DFT (r2SCAN) run on Cd2Hg4S5Se in P3m1, trigonal (remark: doubtful: the gap is so narrow that the bands may be crossed or inverted) finished: calculated band gap = 0.11 eV
hybrid DFT (HSE06) run on La3Sc3P2As3Sb in Cm, monoclinic finished: calculated band gap = 0.00 eV
DD-r2SCANH run on SbGaO3 in Pm-3m, cubic finished: calculated band gap = 1.94 eV
GW (G₀W₀@PBEsol) run on Te in Pm-3m, cubic finished: calculated band gap = 0.00 eV; vs measured: Te (P3121): band gap = 0.32 eV (300 K, direct)
hybrid DFT (HSE06) run on CuBiW2O8 in P1, triclinic, pressure: 5 GPa finished: calculated band gap = 1.86 eV; vs measured: CuBiW2O8 (P1) at ambient pressure: band gap = 1.8 eV (powder, UV-visible absorption)
hybrid DFT (HSE06) run on Ba2Y2O5 in C2/m, monoclinic finished: calculated band gap = 4.37 eV
HSE12s run on Hf2SnS4Te2 in P3m1, trigonal finished: calculated band gap = 0.00 eV
DFT (PBEsol) run on Y3HfZn2Al6 in R3m, rhombohedral finished: calculated band gap = 0.00 eV
SG4 run on Sc2InAgSe4 in P2/m, monoclinic finished: calculated band gap = 0.00 eV
DFT (r2SCAN) run on NbCo2Ge in Fm-3m, cubic finished: calculated band gap = 0.00 eV
hybrid DFT (HSE06) run on Cu2CdGeSe4 in P1, triclinic finished: calculated band gap = 0.76 eV; vs measured: Cu2CdGeSe4 (I-42m): optical gap = 1.2 eV (taken as a direct gap, at 300 K, from a Tauc plot of absorption, on a single crystal)
DFT (r2SCAN) run on ScNi3B2 in P6/mmm, hexagonal finished: calculated band gap = 0.00 eV